crystal & symmetry & case & expt. & theory & remark & result \\
\hline
SiGe & R-3m & - & - & GFN1-xTB (tight binding) & - & modulus of rigidity (Hill average) 39.94 GPa; polycrystalline Young's modulus (Hill) 102.4 GPa; C11 136.9 GPa; C12 53.16 GPa; C13 44.94 GPa; C33 143.5 GPa \\
NdMn2Si2 & I4/mmm & -1% uniaxial strain along [001] & unstrained NdMn2Si2 (I4/mmm): ordered moment 2.83 μB (for Nd, 1.6 K, neutron diffraction) & PBEsol & - & D(E) averaged from about 0.2 eV below to about 0.2 eV above E_F 1.554 states/eV per atom; degree of spin polarisation around E_F 57.56 %; max. atomic spin moment m_s 2.854 Bohr magnetons; E(ε) − E(0) 0.675 meV atom⁻¹; uniaxial stress (+ tensile, − compressive) -1.335 GPa \\
HgAl2Se4 & Fd-3m & - & - & PET-OMAD-S (machine-learned potential) & - & frequency of the lowest Γ-point optical mode (negative values denote imaginary frequencies) 54.52 cm⁻¹ \\
κ-aluminum(III) oxide & - & (001) in-plane biaxial strain of -2% & - & r²SCAN & - & distance from O to its farthest first-shell neighbor 2.243 angstrom; out-of-plane strain normal to (001) 1.394 % \\
SiO2 (silicon(IV) oxide) & I41/amd & at 9 gigapascals & - & TPSS & doubtful: it includes the strain energy of another functional's geometry & enthalpy difference with respect to the P3121 structure -15.15 meV atom⁻¹ \\
Li8Ni2Ge3 & R-3c & - & - & PBE & - & ΔE_f -0.3 eV atom⁻¹ \\
AlB2-type YB2 & P6/mmm & -0.75% uniaxial strain along [1-100] & unstrained YB2 (P6/mmm): volume 11.98 Å³/atom (diffraction) & LDA & - & volume 11 Å³/atom \\
TiTaSiGe & Pmmm & ε_[100] = +2%, uniaxial & - & PET-OMAD-S (machine-learned potential) & - & volume 15 Å³/atom \\
TiNbCN & R3m & - & - & LDA & - & D(E) averaged from about 0.2 eV below to about 0.2 eV above E_F 0.333 states/eV per atom \\
ordered Mg0.5Zn0.5Cl2 & Cmmm & - & - & PBEsol+D3(BJ) & - & ΔE_f -1.6 eV atom⁻¹ \\
MoReSe4 & P-6m2 & on the lattice of MoReS4 & - & vdW-DF-cx & - & calculated electronic band gap 0.0 eV \\
Sb5Ga2N7 & R3m & - & - & LDA & doubtful: the gap is so narrow that the bands may be crossed or inverted & calculated minimum direct band gap 0.256 eV \\
GeSi7 & Cm & at 0.5 GPa & - & PET-MAD-S 1.6 (machine-learned potential) & - & frequency of the lowest Γ-point optical mode (negative values denote imaginary frequencies) 102.1 cm⁻¹ \\
ZnAl2Se4 (zinc aluminum selenide) & I-4 & ε_[001] = -1%, uniaxial & - & r²SCAN & - & electron band mass 0.22 m_e \\
wurtzite aluminium nitride & - & ε = +1% along [0001], all other strain components zero & - & SevenNet-l3i5+D3(BJ) (machine-learned potential) & - & E(ε) − E(0) 1.138 meV atom⁻¹; uniaxial stress (+ tensile, − compressive) 3.495 GPa \\
TaVH & Cm & -1% biaxial strain in the (001) plane & - & PBEsol & - & D(E) averaged from about 0.2 eV below to about 0.2 eV above E_F 0.615 states/eV per atom; avg. Fermi velocity v_F 4.450 10⁵ m/s; E(ε) − E(0) 1.500 meV atom⁻¹; mean in-plane normal stress in the tension-positive convention -2.337 GPa \\